First-principles data

Task: estimate the DFT-PBEsol result for YGe2NbO8 in I-4m2, no. 119.
Answer: conduction-band effective mass 1.93 m₀

Q: What does DFT-PBEsol give for cubic BaZrO3 (uniaxial [001] strain of +2%)?
A: The static dielectric constant is 159.
Experiment gives unstrained BaZrO3 (cubic perovskite, Pm-3m) a static permittivity of 40 (ceramic, 10 K, dielectric spectroscopy).